First-principles data

At the WC level, rock-salt PbSe (+0.75% biaxial strain in the (001) plane) shows an energy relative to the unstrained cell of 1.299 meV/atom and a mean in-plane stress, positive in tension of 1.069 GPa.

According to DFT-PBEsol, NbAs (I41md) has a volume of 17.2 Å³ per atom. When NbAs (I41md) is measured, the volume is 17.39 Å³/atom (diffraction).

At the DFT (LDA) level, W<sub>2</sub>PtAl<sub>5</sub> (P4/mmm, tetragonal) shows a calculated band gap of 0.00 eV.

According to DFT-PBEsol, rock-salt AgCl (at 4 GPa) has an elastic constant C44 of 1.79 GPa and a Poisson's ratio (Hill average) of 0.452. When AgCl (NaCl type, Fm-3m) at ambient pressure is measured, the C44 is 6.24 GPa (single crystal, 300 K, adiabatic). When AgCl (cerargyrite, Fm-3m) at ambient pressure is measured, the Poisson's ratio is 0.41.

According to LAK, Nb (Im-3m, cubic) has a bulk modulus of 158 GPa. In the lab, it shows a bulk modulus of 175.7 GPa (isothermal, diamond anvil cell XRD).

At the PET-OMAD-S (machine-learned potential) level, Ru3Ni (P-6m2) shows a shear modulus (Hill average) of 142.9 GPa, a Young's modulus (Hill average) of 368.2 GPa, an elastic constant C11 of 507.4 GPa, an elastic constant C12 of 187.8 GPa, an elastic constant C13 of 176.5 GPa and an elastic constant C33 of 514.3 GPa.

At the GW (G0W0@PBE) level, MgZn<sub>2</sub>O<sub>3</sub> (P3m1, trigonal) shows a calculated smallest direct gap of 2.646 eV. In the lab, MgZn2O3 (alloy, P63mc) shows a band gap of 3.99 eV (film, optical transmission).

At the PET-OMAD-S (machine-learned potential) level, w-BN (+0.75% shear strain between [11-20] and [0001]) shows a mean lattice thermal conductivity at 300 K of 665.0 W/(m K), a lattice thermal conductivity across the c axis at 300 K of 682.8 W/(m K), a lattice thermal conductivity along the c axis at 300 K of 629.5 W/(m K) and a mean lattice thermal conductivity at 300 K with a single isotope of each element of 1153 W/(m K). As measured, unstrained BN (P63/mmc) has a thermal conductivity of 4.8 W/(m K) (along c, 295 K, time-domain thermoreflectance). As measured, unstrained BN (phase not stated) has a thermal conductivity of 390 W/(m K) (polycrystal, in the basal plane, 300 K, pyrolytic, 4.4% porosity). As measured, unstrained BN (zinc blende, F-43m) has a thermal conductivity of 7.4 W/(cm K) (300 K, highest experimentally achieved).

At the HSEsol level, MgGeN<sub>2</sub> (P3m1, trigonal) shows a calculated smallest direct gap of 1.430 eV. In experiments on MgGeN2 (Pna21), the band gap is 4.28 eV (film, optical transmittance).

According to DFT-PBEsol, TiNbC<sub>2</sub> (R-3m, rhombohedral) has a volume of 10.5 Å³ per atom.

According to DFT-r2SCAN, TaVC<sub>2</sub> (P-6m2, hexagonal) has a volume of 10.4 Å³ per atom.

According to DFT-r2SCAN, ZrTaC<sub>2</sub> (P4/mmm, tetragonal) (1 + 1 superlattice) has a density of states within about 0.4 eV of the Fermi level of 0.262 states/eV per atom, a Drude plasma energy (mean over directions) of 6.486 eV, a Drude plasma energy (in the basal plane) of 6.345 eV, a Drude plasma energy (along c) of 6.761 eV, a resistivity times mean free path, ρλ (mean over directions) of 10.02 10⁻¹⁶ Ω m² and a resistivity times mean free path, ρλ (in the basal plane) of 10.46 10⁻¹⁶ Ω m².